Simulation summary

tetragonal TaScBa2O6 in P4/mmm by HSEsol -> calculated bandgap 2.37 eV; vs measured: TaScBa2O6 (Fm-3m): band gap 4.66 eV (powder, diffuse reflectance)
tetragonal NaRbHI in P4mm, (110) slab, slab thickness = 6.1 Å by AM05 -> calculated bandgap 3.58 eV
trigonal copper(I) iodide in P3m1, nanosheet, 2L by PBE+D3(BJ) -> calculated bandgap 1.82 eV; vs measured: bulk CuI (F-43m): band gap 2.95 eV (298 K)
rhombohedral magnesium metasilicate in R32 by GGA-PBEsol -> calculated bandgap 4.76 eV; vs measured: MgSiO3 (enstatite, Pbca): band gap 8.8 eV (300 K, normal-incidence specular reflectance)
tetragonal LiZr in P4/nmm, (100) slab, slab thickness = 7.5 Å by GGA-PBE -> calculated bandgap 0.00 eV
PdAu3 in I4/mmm, (100) surface, 8.1 Å film by WC -> calculated bandgap 0.00 eV
rhombohedral thallium(I) oxide in R-3m, nanosheet, 4L by r2SCAN+rVV10 -> calculated bandgap 1.06 eV
rhombohedral InAlGa2O6 in R3 by DFT-LDA -> calculated bandgap 2.65 eV
beta-Ga2O3 in C2/m by DFT-LDA -> calculated bandgap 2.20 eV; vs measured: band gap 4.9 eV (monoclinic)
In2GaAl3P6 in Cm by PW91 -> calculated bandgap 1.46 eV
tetragonal neodymium cuprate in I4/mmm by r²SCAN -> calculated bandgap 0.00 eV
trigonal ZrSSe in P3m1 by r2SCAN+D3(BJ) -> calculated bandgap 0.92 eV; vs measured: ZrSSe (alloy, P-3m1): band gap 1.32 eV (optical absorption)
2H-tin disulfide in P-3m1 by HSE06@PBE -> calculated bandgap 2.05 eV; vs measured: band gap 2.21 eV (single crystal, grown by chemical vapor transport)
beta-Si3N4 in P63/m by r²SCAN -> calculated bandgap 4.97 eV; vs measured: Si3N4 (amorphous): band gap 5.0 eV (298 K)
monoclinic In4BrCl3 in Cm by HSE06@PBE -> calculated bandgap 1.68 eV
silver iodide-IV, nanosheet, 1 layer thick by PBE+D3 -> calculated bandgap 2.13 eV; vs measured: bulk AgI (cubic): band gap 2.8 eV
B1 strontium selenide, (110) slab, slab thickness = 13.2 Å by PBE0@PBE -> calculated bandgap 3.47 eV; vs measured: bulk SrSe (NaCl type, Fm-3m): band gap 3.81 eV (single crystal, 2 K, indirect, X conduction band to Γ valence band)
Cd2SbPS6 in Cm by PBE+D3 -> calculated bandgap 1.13 eV
monoclinic Ti2Hf in C2/m, (100) slab, slab thickness = 4.8 Å by BLYP -> calculated bandgap 0.00 eV
Sr2TiSnO6 in I4/m by GGA-PBE -> calculated bandgap 2.85 eV
Hf2GeSiO8 in I-4 by mBJ -> calculated bandgap 6.41 eV
hexagonal tungsten disulfide in P63/mmc, nanosheet, 3L by MS2 -> calculated bandgap 1.26 eV; vs measured: WS2 (monolayer, P63/mmc): optical gap 2.0 eV (monolayer, film, photoluminescence)
tetragonal GaRbF4 in I-4m2, (100) slab, slab thickness = 7.4 Å by GGA-PBE -> calculated bandgap 5.23 eV
hexagonal CaKCO3F in P-6m2, (11-20) slab, slab thickness = 12.7 Å by GGA-PBEsol -> calculated bandgap 4.10 eV